Computed values

Mn2Fe2N (Cmmm) (-2.25% uniaxial strain along [001]) was studied in PBEsol, where its cell parameter a equals 5.678 Å, its unit-cell parameter b equals 6.510 Å, its unit cell dimension c equals 2.692 Å, its crystallographic density Dx equals 7.863 g/cm^3, its mean nearest-neighbour distance equals 1.872 Å and its d_min(Mn–first shell) equals 1.928 Å.
Within PBEsol, RhCo (P-6m2, hexagonal) is found to have a cell parameter a of 2.619 Å, a unit cell dimension c of 4.136 Å, a crystallographic density Dx of 10.94 g/cm^3 and a mean nearest-neighbour distance of 2.562 Å.
When unstrained IrAl (Pm-3m) is measured, the density is 13.709 g/cm³ (X-ray). IrAl (P3m1, trigonal) (-2% (0001) biaxial strain) was studied in PBE, where its cell parameter a equals 2.805 Å, its unit cell dimension c equals 16.69 Å, its crystallographic density Dx equals 12.80 g/cm^3, its mean nearest-neighbour distance equals 2.565 Å, its d_min(Ir–first shell) equals 2.531 Å and its maximum first-shell bond length around iridium equals 2.862 Å.
Experimentally, unstrained Fe (Im-3m) has a density of 7870 kg/m³ (at STP). Within PBE, hcp Fe (+1.5% strain applied along the [11-20] axis) (remark: doubtful) is found to have a cell parameter a of 2.460 Å, a unit cell dimension c of 3.875 Å, a crystallographic density Dx of 9.047 g/cm^3, a mean nearest-neighbour distance of 2.403 Å, a d_min(Fe–first shell) of 2.403 Å and a maximum first-shell bond length around iron of 2.495 Å.
Within r²SCAN, AuCu2Sn3 (Cm, monoclinic) is found to have a cell parameter a of 12.69 Å, a unit-cell parameter b of 4.236 Å, a unit cell dimension c of 8.976 Å, a crystallographic density Dx of 9.363 g/cm^3, a mean nearest-neighbour distance of 2.613 Å and a ∠(a, c) of the conventional cell of 90.48 °.
Within PBE, Pb2ZrTiO6 (Pmm2, orthorhombic) is found to have a cell parameter a of 4.025 Å, a unit-cell parameter b of 7.971 Å, a unit cell dimension c of 4.486 Å, a crystallographic density Dx of 7.493 g/cm^3, a mean nearest-neighbour distance of 2.040 Å and a d_min(Pb–first shell) of 2.482 Å.
Mg5ZnO6 (C2/m, monoclinic) was studied in PBE, where its cell parameter a equals 9.994 Å, its unit-cell parameter b equals 3.016 Å, its unit cell dimension c equals 8.522 Å, its crystallographic density Dx equals 4.043 g/cm^3, its mean nearest-neighbour distance equals 2.119 Å and its ∠(a, c) of the conventional cell equals 115.2 °.
Within PBEsol, Ga5P2As2Sb (Cm, monoclinic) (-1.5% (001) biaxial strain) is found to have a cell parameter a of 13.07 Å, a unit-cell parameter b of 3.942 Å, a unit cell dimension c of 9.805 Å, a crystallographic density Dx of 5.106 g/cm^3, a mean nearest-neighbour distance of 2.386 Å and a d_min(As–first shell) of 2.432 Å.
Within PBE, HfZrO4 (Pc, monoclinic) (at 3 gigapascals) is found to have a cell parameter a of 5.142 Å, a unit-cell parameter b of 5.218 Å, a unit cell dimension c of 5.320 Å, a crystallographic density Dx of 7.872 g/cm^3, a mean nearest-neighbour distance of 2.085 Å and a d_min(Hf–first shell) of 2.053 Å.
Experimentally, ZrTiO4 (orthorhombic, Pbcn) has a density of 5.15 g/cm³ (theoretical density from unit cell). Within PBEsol, ZrTiO4 (R-3m, rhombohedral) is found to have a cell parameter a of 3.514 Å, a unit cell dimension c of 16.79 Å, a crystallographic density Dx of 5.635 g/cm^3, a mean nearest-neighbour distance of 2.087 Å, a d_min(Zr–first shell) of 2.166 Å and a maximum first-shell bond length around zirconium of 2.185 Å.
When unstrained SnO2 (cassiterite, P42/mnm) is measured, a = 4.754 Å and the density is 7 g/cm³ (synthetic). rutile SnO2 (-0.75% (110) biaxial strain) was studied in r²SCAN, where its cell parameter a equals 4.755 Å, its unit cell dimension c equals 3.184 Å, its crystallographic density Dx equals 6.953 g/cm^3, its mean nearest-neighbour distance equals 2.053 Å, its d_min(Sn–first shell) equals 2.045 Å and its maximum first-shell bond length around tin equals 2.065 Å.
Within LDA, Pb5S4Se (I4/mmm, tetragonal) is found to have a cell parameter a of 4.168 Å, a unit cell dimension c of 29.45 Å, a crystallographic density Dx of 8.068 g/cm^3, a mean nearest-neighbour distance of 2.921 Å, a d_min(Pb–first shell) of 2.904 Å and a maximum first-shell bond length around lead of 3.011 Å.
Within PBE+D3(BJ), In2AlGaSSe3 (P3m1, trigonal) (+1.6% strain applied along the [1-100] axis) is found to have a cell parameter a of 3.876 Å, a unit cell dimension c of 16.30 Å, a crystallographic density Dx of 4.708 g/cm^3, a mean nearest-neighbour distance of 2.537 Å, a d_min(Se–first shell) of 2.482 Å and a maximum first-shell bond length around selenium of 2.629 Å.
In3GaPAs3 (Pmm2) was studied in r²SCAN, where its cell parameter a equals 4.191 Å, its unit-cell parameter b equals 4.204 Å, its unit cell dimension c equals 11.93 Å, its crystallographic density Dx equals 5.292 g/cm^3 and its mean nearest-neighbour distance equals 2.554 Å.
In experiments on unstrained Zr2Ni (I4/mcm), the density is 7.234 g/cm³ (single crystal, 293 K). In experiments on unstrained Zr2Ni (I4/mcm), a = 6.49, c = 5.252 Å. C16 Zr2Ni (I4/mcm, tetragonal) (+1.6% (001) biaxial strain) was studied in PBE, where its cell parameter a equals 6.606 Å, its unit cell dimension c equals 5.149 Å, its crystallographic density Dx equals 7.128 g/cm^3, its mean nearest-neighbour distance equals 2.718 Å, its d_min(Ni–first shell) equals 2.575 Å and its maximum first-shell bond length around nickel equals 2.790 Å.
In experiments on unstrained BaMnSb2 (I4/mmm), a = 4.53, c = 24.34 Å (diffraction). BaMnSb2 (I4/mmm, tetragonal) (-2.4% (001) biaxial strain) was studied in PBE (remark: not the ground state), where its cell parameter a equals 4.375 Å, its unit cell dimension c equals 25.20 Å, its crystallographic density Dx equals 6.000 g/cm^3, its mean nearest-neighbour distance equals 3.038 Å, its d_min(Mn–first shell) equals 2.737 Å and its maximum first-shell bond length around manganese equals 2.737 Å.
Measurements on GeO2 (P42/mnm) at ambient pressure find a = 4.395, c = 2.86 Å (X-ray diffraction). Measurements on GeO2 (rutile, P42/mnm) at ambient pressure find a density of 6.28 g/cm³ (298 K). rutile GeO2 (P42/mnm) (at 8 GPa) was studied in PBE+D3(BJ), where its cell parameter a equals 4.389 Å, its unit cell dimension c equals 2.884 Å, its crystallographic density Dx equals 6.253 g/cm^3, its mean nearest-neighbour distance equals 1.882 Å and its mean distance between the germanium site and the 6 closest atoms equals 1.886 Å.
Ti6BSnSi (P-6, hexagonal) was studied in PBEsol, where its cell parameter a equals 6.903 Å, its unit cell dimension c equals 3.338 Å, its crystallographic density Dx equals 5.363 g/cm^3 and its mean nearest-neighbour distance equals 2.496 Å.
Within LDA, Cd3HgSe2Te2 (Pmm2, orthorhombic) (-1% (001) biaxial strain) is found to have a cell parameter a of 4.380 Å, a unit-cell parameter b of 4.383 Å, a unit cell dimension c of 12.56 Å, a crystallographic density Dx of 6.547 g/cm^3, a mean nearest-neighbour distance of 2.678 Å and a d_min(Te–first shell) of 2.759 Å.
Within PBE, Be2LuN2Cl (P-6m2, hexagonal) is found to have a cell parameter a of 3.090 Å, a unit cell dimension c of 8.352 Å, a crystallographic density Dx of 6.168 g/cm^3 and a mean nearest-neighbour distance of 1.993 Å.
In experiments on unstrained Ba3GeO5 (tetragonal), the density is 5.79 g/cm³. Ba3GeO5 (I4/mcm, tetragonal) (+0.5% (001) biaxial strain) was studied in PBE, where its cell parameter a equals 7.447 Å, its unit cell dimension c equals 11.69 Å, its crystallographic density Dx equals 5.784 g/cm^3, its mean nearest-neighbour distance equals 2.208 Å, its d_min(Ba–first shell) equals 2.655 Å and its maximum first-shell bond length around barium equals 3.099 Å.
In2Ga4As5Sb (P3m1) (+2% uniaxial strain along [11-20]) was studied in r²SCAN, where its cell parameter a equals 4.163 Å, its unit cell dimension c equals 20.48 Å, its crystallographic density Dx equals 5.359 g/cm^3, its mean nearest-neighbour distance equals 2.522 Å, its d_min(In–first shell) equals 2.600 Å and its maximum first-shell bond length around indium equals 2.726 Å.
NbTi3O8 (C2/m, monoclinic) (-1.2% (100) biaxial strain) was studied in r²SCAN, where its cell parameter a equals 9.466 Å, its unit-cell parameter b equals 5.900 Å, its unit cell dimension c equals 4.608 Å, its crystallographic density Dx equals 4.704 g/cm^3, its mean nearest-neighbour distance equals 1.967 Å and its d_min(Nb–first shell) equals 1.987 Å.
GaAlNAs (P3m1, trigonal) (+1% (0001) biaxial strain) was studied in PBEsol, where its cell parameter a equals 3.596 Å, its unit cell dimension c equals 5.957 Å, its crystallographic density Dx equals 4.620 g/cm^3, its mean nearest-neighbour distance equals 2.065 Å, its d_min(Ga–first shell) equals 2.141 Å and its maximum first-shell bond length around gallium equals 2.141 Å.